{"compound": "CaO6TeZr", "space_group": "P312, No. 149", "method": "BEEF-vdW", "arithmetic mean of the Voigt and Reuss shear moduli [GPa]": 44.02, "VRH Young's modulus [GPa]": 113.5, "c11 [GPa]": 210.0, "c12 [GPa]": 102.5, "c13 [GPa]": 43.89}
{"compound": "CdZnSeTe", "space_group": "Pmm2", "method": "Stillinger-Weber (force field)", "arithmetic mean of the Voigt and Reuss shear moduli [GPa]": 25.78, "VRH Young's modulus [GPa]": 66.98, "Poisson's ratio (Voigt–Reuss–Hill average)": 0.299, "polycrystalline longitudinal sound velocity [km/s]": 3.972, "polycrystalline shear wave velocity [km/s]": 2.127, "Debye temperature ΘD from the average sound velocity [K]": 232.9}
{"compound": "B1 CTi", "method": "PET-MAD-S 1.6 (machine-learned potential)", "arithmetic mean of the Voigt and Reuss shear moduli [GPa]": 177.7, "VRH Young's modulus [GPa]": 430.1, "c11 [GPa]": 500.7, "c12 [GPa]": 120.8, "c44 [GPa]": 170.0, "Poisson's ratio (Voigt–Reuss–Hill average)": 0.210, "observed": "shear modulus = 182 GPa (cubic, 293 K, polycrystal average from single-crystal data), Young's modulus = 451 GPa (fcc), C11 = 524.5 GPa (single crystal, 298 K), C12 = 113 GPa, C44 = 175 GPa (NaCl structure), Poisson's ratio = 0.19 (face centered cubic)"}
{"compound": "AgNiPd4Sn2", "space_group": "Amm2, No. 38", "method": "MACE-MPA-0 (machine-learned potential)", "arithmetic mean of the Voigt and Reuss shear moduli [GPa]": 32.23, "VRH Young's modulus [GPa]": 88.94, "Poisson's ratio (Voigt–Reuss–Hill average)": 0.380, "polycrystalline longitudinal sound velocity [km/s]": 3.972, "polycrystalline shear wave velocity [km/s]": 1.750, "Debye temperature ΘD from the average sound velocity [K]": 231.7}
{"compound": "C6H6Br2N2O", "space_group": "P-1, No. 2", "method": "rVV10", "arithmetic mean of the Voigt and Reuss shear moduli [GPa]": 7.22, "VRH Young's modulus [GPa]": 19.04, "Poisson's ratio (Voigt–Reuss–Hill average)": 0.318}
{"compound": "Ti2Fe3Co2", "space_group": "Cm", "method": "MACE-MPA-0 (machine-learned potential)", "arithmetic mean of the Voigt and Reuss shear moduli [GPa]": 59.67, "VRH Young's modulus [GPa]": 161.2, "Poisson's ratio (Voigt–Reuss–Hill average)": 0.351, "polycrystalline longitudinal sound velocity [km/s]": 6.038, "polycrystalline shear wave velocity [km/s]": 2.892, "Debye temperature ΘD from the average sound velocity [K]": 415.3}
{"compound": "Zr2InN", "space_group": "R3m", "method": "PET-OMAD-S (machine-learned potential)", "arithmetic mean of the Voigt and Reuss shear moduli [GPa]": 71.25, "VRH Young's modulus [GPa]": 180.3, "c11 [GPa]": 226.9, "c12 [GPa]": 73.17, "c13 [GPa]": 83.17, "c33 [GPa]": 218.9}
{"compound": "Pb6S2SeTe3", "space_group": "C2/m, No. 12", "method": "SevenNet-0 (machine-learned potential)", "arithmetic mean of the Voigt and Reuss shear moduli [GPa]": 18.18, "VRH Young's modulus [GPa]": 47.46, "Poisson's ratio (Voigt–Reuss–Hill average)": 0.305, "polycrystalline longitudinal sound velocity [km/s]": 2.898, "polycrystalline shear wave velocity [km/s]": 1.535, "Debye temperature ΘD from the average sound velocity [K]": 161.4}